## cubic Laves phase TaCo2, Pd_Co, substitution level 1/16
LDA results
density of states within about 0.4 eV of the Fermi level: 1.462 states/eV per atom
spin polarisation near the Fermi level: -4.02 %
net spin moment of the cell: 1.929 μB
largest spin moment on one atom: 0.143 μB

## wurtzite Si0.5Ge0.5 (P63mc), (11-20) facet, H-terminated 7.8 Å slab
GGA-PBEsol results
electron affinity: 3.15 eV

## diarsenic triselenide (As2Se3) (C2/m), V_Se^{0} (site 2 of 3), 30-atom cell, As-rich growth conditions
r2SCAN+D3(BJ) results
formation energy: 0.87 eV

## CoNiSi4 (R-3m), Ge substituting for Si (4-fold site), 6.25% Ge
AM05 results
density of states within about 0.4 eV of the Fermi level: 0.200 states/eV per atom

## NbWSSe3 (Pmm2), neutral W vacancy (next to 2 S and 4 Se), 24-atom cell
rVV10 results
density of states within about 0.4 eV of the Fermi level: 0.520 states/eV per atom

## zirconium tantalum carbide ZrTaC2 (R-3m), (11-20) facet, film 6.4 angstroms in thickness
GGA-PBEsol results
density of states within about 0.2 eV of the Fermi level: 0.443 states/eV per atom

## ordered Sn0.25Si0.75 (C2/m), (110) facet, H-terminated 11.6 Å slab
GGA-PBE results
electron affinity: 3.45 eV

## magnesium cadmium zinc oxide MgCdZnO3 (P3m1), (11-20) facet, film 4.7 angstroms in thickness
GGA-PBE results
electron affinity: 4.27 eV

## Nb2VCN2 (I4/mmm), neutral Nb vacancy, 30-atom cell
optB86b-vdW results
density of states within about 0.4 eV of the Fermi level: 0.447 states/eV per atom

## TaW3S7Se (P3m1), V_S^{0} (site 2 of 7), cell size N_atoms = 36
GFN1-xTB (tight binding) results
density of states within about 0.4 eV of the Fermi level: 0.262 states/eV per atom

## In (I4/mmm), (001) surface, 9.1 Å film
optB88-vdW results
surface energy: 0.51 J/m²
observed: In (I4/mmm): mean surface energy = 0.63 J/m² (generally measured just below melting point)

## β-TiBr3 (P63/mcm), Sn substituting for Ti, 1 in 6
MACE-MPA-0 (machine-learned potential) results
remark: doubtful: it includes the strain energy of another functional's geometry
substitution energy: 1.90 eV

## cobalt nickel silicide Co2NiSi6 (I4/mmm), (100) facet, film 7.6 angstroms in thickness
GGA-PBE results
work function: 4.98 eV

## thallium tungsten chloride Tl2WCl6 (Fm-3m), (110) facet, film 10.7 angstroms in thickness
GGA-PBEsol results
remark: doubtful: it includes the strain energy of another functional's geometry
surface energy: 0.13 J/m²

## ordered HgSe0.8Te0.2 (I-4m2), (100) facet, film 6.6 angstroms in thickness
PBEsol+D3 results
surface energy: 0.42 J/m²

## elemental sulfur (S) (Pm-3m)
MACE-MPA-0 (machine-learned potential) results
elastic constant C11: 78.07 GPa
elastic constant C12: 108.0 GPa
elastic constant C44: 19.98 GPa

## ordered Cd0.5Hg0.5Se0.5Te0.5 (P3m1), (11-20) facet, film 4.6 angstroms in thickness
r²SCAN results
theoretical smallest direct gap: 2.065 eV

## NbZrS2Te2 (P2/m), sheet, 1 layer
rev-vdW-DF2 results
work function: 4.91 eV

## ilmenite-type ZnTiO3 (R-3), (0001) surface, 13.8 Å film
HSEsol results
ionization energy: 7.42 eV

## Heusler FeCo2In (Fm-3m)
RPBE results
magnetic moment: 1.27 μB per atom

## ordered Sn0.5Ge0.5 (Imm2)
SevenNet-0 (machine-learned potential) results
formation energy: 0.04 eV per atom

## Ca2SbCl (P3m1), (11-20) facet, film 9.2 angstroms in thickness
HSE06@PBE results
theoretical smallest direct gap: 1.895 eV

## titanium chromium carbide TiCrC2 (R-3m), (11-20) facet, film 7.3 angstroms in thickness
optB86b-vdW results
remark: doubtful
density of states within about 0.2 eV of the Fermi level: 0.579 states/eV per atom

## B2 FeCo (Pm-3m)
MEAM (force field) results
bulk modulus: 215 GPa
observed: bulk modulus = 188 GPa (300 K)

## D023 hafnium trialuminide, (100) facet, film 10.0 angstroms in thickness
GGA-PBEsol results
remark: doubtful: it includes the strain energy of another functional's geometry
surface energy: 1.94 J/m²

## Bi5SbSe3Te3 (P3m1)
TPSS results
remark: doubtful: it includes the strain energy of another functional's geometry
formation energy: -0.29 eV per atom

## Ga3Al3P5As (P3m1), V_Ga^{0} (site 3 of 3), cell size N_atoms = 36
GGA-PBEsol results
mean outward shift of the defect site's first shell of neighbours: -0.246 Å
largest shift of a host atom: 0.450 Å

## SnSiO4 (P-421m), (100) surface, 4.5 Å film
PBEsol+D3(BJ) results
ionization energy: 7.91 eV

## Co (Fm-3m), (111) surface, 6.1 Å film
GGA-PBE results
theoretical band gap: 0.00 eV
observed: bulk Co (A1, Fm-3m): band gap = 0 eV (metallic, no gap)

## gamma''-iron mononitride
r²SCAN results
density of states within about 0.2 eV of the Fermi level: 0.546 states/eV per atom
mean Fermi velocity: 4.078 10⁵ m/s

## SiPCl (P1), Se_Cl, substitution level 1/10
revPBE+D3(BJ) results
remark: doubtful: it includes the strain energy of another functional's geometry
substitution energy: 0.86 eV

## TiPt3SSe7 (Pm), V_Se^{0} (site 5 of 7), cell size N_atoms = 24
PBE+D3(BJ) results
density of states within about 0.4 eV of the Fermi level: 0.329 states/eV per atom